anti-Ruddlesden–Popper Ba4As2O; GLLB-SC; electron band mass 0.31 m_0
Ti2CN (space group No. 166), +1.5% uniaxial strain along [1-100]; GFN1-xTB (tight binding); energy relative to the unstrained structure 2.287 meV/atom; tension-positive uniaxial stress 4.625 GPa
BiTaSe4 (space group No. 65); PBE (remark: doubtful: it includes the strain energy of another functional's geometry); ΔHf -0.34 eV per atom
selenium monobromide (SeBr) (space group No. 41), at 8 GPa; rev-vdW-DF2 (remark: doubtful); hole effective mass mh* harmonically averaged over directions 0.480 m_0
BaLaAlO4 (space group No. 107), on the lattice of SrLaAlO4; r2SCAN; min. optical phonon freq. at Γ (imag. as negative) 124.5 cm-1
Heusler AuAgZn2; PBE; B0 106 GPa
ordered Mo0.5W0.5Se2, sheet; r2SCAN (remark: doubtful: it includes the strain energy of another functional's geometry); ΔHf -0.68 eV per atom
TiSiN2O (space group No. 9), +2.4% biaxial strain in the (001) plane; RPBE; calculated electronic band gap 2.42 eV
TiNiSn (space group F-43m), on the lattice of HfNiSn; PBEsol (remark: without LO-TO splitting); ω_max(Γ) 216 cm-1 [experiment: unstrained TiNiSn (F-43m): highest zone-centre phonon 255 cm⁻¹ (Raman spectroscopy)]
ScBiAl2O6 (space group R3), +1.6% uniaxial strain along [0001], other dimensions held; PBE; mean NN distance 1.977 angstrom; minimum distance from Al to its nearest neighbors 1.888 angstrom; d_max from Al to its first coordination shell 2.022 angstrom
SnCu (space group No. 123); WC; near-Fermi-level density of states (DOS, window half-width ≈ 0.2 eV) 0.397 states/eV per atom; mean magnitude of the group velocity on the Fermi surface 11.94 10⁵ m/s
beta-tin nitride, -1.5% uniaxial strain along [0001]; SevenNet-l3i5+D3(BJ) (machine-learned potential); mean atomic volume 16.9 Å^3/atom
PtCuAlAs (space group Pmn21); MACE-MPA-0 (machine-learned potential) (remark: doubtful: it relaxed to a cell whose proportions differ from the given one's by over 8%); min. optical phonon freq. at Γ (imag. as negative) 58.64 cm-1
cotunnite strontium fluoride, +3.6% shear strain between [001] and [010]; PBE; calculated electronic band gap 6.96 eV
Mo2ZrN3 (space group P-6m2); PET-MAD-S 1.6 (machine-learned potential); GH 140.9 GPa; VRH Young's modulus 357.6 GPa; E − E(P-3m1 ordering) 3.101 meV/atom
HfTi2N2O (space group No. 107); LAK; calculated electronic band gap 0.00 eV
WSiC2 (space group No. 156); MACE-MPA-0 (machine-learned potential) (remark: without LO-TO splitting); ω_max(Γ) 729 cm-1
Ge2As2Te5 (space group P-3m1); r2SCAN (remark: doubtful: the gap is so narrow that the bands may be inverted); hole effective mass mh* harmonically averaged over directions 0.052 m_0
ordered SrTi0.5Hf0.5O3 (space group No. 38); PBE; mean atomic volume 13.4 Å^3/atom
ZrSe2, sheet; rVV10; calculated electronic band gap 0.58 eV
Sr2ZrRuO6 (space group No. 87); WC; near-Fermi-level density of states (DOS, window half-width ≈ 0.2 eV) 0.275 states/eV per atom; DOS spin polarization near EF -97.14 %; maximum local spin moment 1.329 Bohr magnetons
LiFeH4 (space group No. 65); rev-vdW-DF2; unit-cell edge length a 5.659 angstrom; length of lattice vector b 6.267 angstrom; unit-cell edge length c 2.523 angstrom; ρ_calc 2.480 g/cm^3; mean NN distance 1.640 angstrom
Cd5HgTe6 (space group No. 156); PET-OMat-S (machine-learned potential); min. optical phonon freq. at Γ (imag. as negative) 16.24 cm-1
PbBi2Se4, sheet; PBE; calculated electronic band gap 0.93 eV
ScBi2FeO6 (space group No. 146); RPBE (remark: doubtful); electron band mass 3.59 m_0
InZnAlO4 (space group No. 160); PET-MAD-S 1.6 (machine-learned potential); mean atomic volume 11.9 Å^3/atom
PtCo2Al6 (space group No. 123); PBE; unit-cell edge length a 4.196 angstrom; unit-cell edge length c 8.135 angstrom; ρ_calc 5.504 g/cm^3; mean NN distance 2.478 angstrom; minimum distance from Al to its nearest neighbors 2.467 angstrom; d_max from Al to its first coordination shell 2.967 angstrom
ZnSnO2 (space group No. 99); HSE06@PBE; calculated direct band gap 2.520 eV
ordered Sn0.25Si0.75 (space group No. 115), +1.5% uniaxial strain along [110]; GW (G₀W₀@PBE); calculated electronic band gap 0.58 eV
NbW6 (space group No. 12), +1% biaxial strain in the (001) plane; WC; near-Fermi-level density of states (DOS, window half-width ≈ 0.2 eV) 0.382 states/eV per atom
face-centered cubic gold, at 16 GPa; PW91; mean atomic volume 16.6 Å^3/atom [experiment: Au (Fm-3m) at ambient pressure: volume 16.96 Å³/atom (diffraction)]
GeSiO4 (space group I-4), +1% uniaxial strain along [001]; PET-OMat-S (machine-learned potential); mean atomic volume 16.0 Å^3/atom